First-principles data

Within optB88-vdW, Al2SbAs (P-4m2, tetragonal) is found to have a mixing energy relative to AlAs and AlSb in the F-43m structure of 36.45 meV/atom.
InSbSe3 (R3m, rhombohedral) was studied in HSE06@PBE, where its calculated direct gap E_g,dir equals 0.811 eV. Experimentally, InSbSe3 (Pnma) has a band gap of 0.92 eV (optical measurement).
Within rev-vdW-DF2, a neutral Ir vacancy defect in Ir2Pd (I4/mmm, tetragonal) (27-atom simulation cell, Pd-rich chemical potentials) (remark: doubtful: it includes the strain energy of another functional's geometry) is found to have a ΔE_f of 1.88 eV.
Within SevenNet-l3i5 (machine-learned potential), a neutral P vacancy in NbSiP (P4/nmm) (24-atom cell, from the pure elements) is found to have a ΔE_f of 2.61 eV.
Within DFT (PBEsol), the (100) surface of SnSiO4 (C2) (10.0 Å film) is found to have a CBM depth below vacuum of 6.60 eV.
Within DFT (r2SCAN), the (0001) face of Pt2Ga3 (P-3m1, trigonal) (film thickness 10.5 Å) is found to have an E_vac − E_F of 4.41 eV.
Pd6Si2Ge (P-6, hexagonal) was studied in DFT (r2SCAN), where its density of states within about 0.4 eV of the Fermi energy equals 0.213 states/eV per atom.
A neutral Li interstitial in alpha-quartz SiO2 (P3121) (27-atom cell, Si-rich) was studied in DFT (PBEsol), where its ΔE_f equals 1.29 eV.